Calculated properties

crystal  space group  experiment  method  remark  heat of formation [eV atom⁻¹]
B$_4$Cl$_3$FSe$_4$  Amm2  -  r2SCAN+D4  -  -0.76
β-PbO  Pbcm  formation enthalpy = -217.3 kJ/mol (at 298 K)  DFT-LDA  -  -1.39
AuGaSe$_2$  I-42d  -  PET-MAD-S 1.6 (machine-learned potential)  -  -0.37
K$_4$Sb$_2$Zn  R-3m  -  DFT-LDA  -  -0.43
Ir$_3$Ti$_5$  P4/mmm  -  AM05  -  -0.73
CuKO  Cmcm  -  N12  doubtful: it includes the strain energy of another functional's geometry  -0.89
B$_3$In$_2$P$_5$  Imm2  -  DFT (r2SCAN)  -  -0.13
O$_4$ScTa  I4$_1$/amd  -  LAK  doubtful: it includes the strain energy of another functional's geometry  -3.38
Hf$_2$Mn$_3$TiV$_6$  Immm  -  DFT (r2SCAN)  -  0.01
BaCaMgZn  F-43m  -  DFT (PBEsol)  -  -0.07
NbO$_4$Ru  Cmmm  -  DFT (r2SCAN)  doubtful: the cells may be in different spin or electronic states, so their differences needn't come from the stated change  -2.02
CuLaO$_6$Y$_2$  Pm  -  DFT (PBEsol)  -  -2.81
Mg2AgAu4  I4/mmm  -  r2SCAN+rVV10  -  -0.30
AuGa$_2$SnSr  Imm2  -  DFT (r2SCAN)  -  -0.55
Cd$_2$Cu$_4$GeS$_8$Si  Pm  -  r2SCAN+D3(BJ)-ATM  -  -0.64
SrCa2NAs  P4/mmm  -  hybrid DFT (HSE06)  -  -1.06
Al$_3$Ga$_3$Mn$_4$Ru$_2$  I4/mmm  -  DFT (PBEsol)  -  -0.25
As$_3$In$_4$P  Pmm2  -  hybrid DFT (HSE06)  -  -0.36
MgPtO3  Cmcm  -  DFT (r2SCAN)  -  -1.55
InBiTe2  R3m  -  DFT (r2SCAN)  -  -0.25
Ge4SSeTe2  R-3m, rhombohedral  -  PBEsol+SOC  doubtful: it includes the strain energy of another functional's geometry  -0.16
ZrTa2C  Cmmm  -  optPBE-vdW  -  -0.46
Al$_3$As$_2$B$_3$P$_4$  P3m1  -  DFT (r2SCAN)  -  -0.25
Ba$_2$CaSe$_3$  P-3m1  -  DFT (r2SCAN)  -  -2.33
Mg$_4$O$_5$Zn  Immm  -  MS2  doubtful: it includes the strain energy of another functional's geometry  -2.60
AlAs$_3$Ga$_2$InSb  Cm  -  hybrid DFT (HSE06)  -  -0.40
Ag$_2$KPS$_4$  I-42m  -  DFT (r2SCAN)  -  -0.61
Ti4ZnInN2  P-6m2  -  optB88-vdW  -  -1.27
Al$_2$CaPtZn  I4mm  -  vdW-DF-C09  -  -0.64
MoTi$_2$Zn  P4/mmm  -  WC  -  -0.22
Ag4Au4SeS3  Cm  -  PET-OMat-S+D3(BJ) (machine-learned potential)  -  -0.01
GeN$_4$SiZr  Imma  -  DFT (r2SCAN)  -  -0.69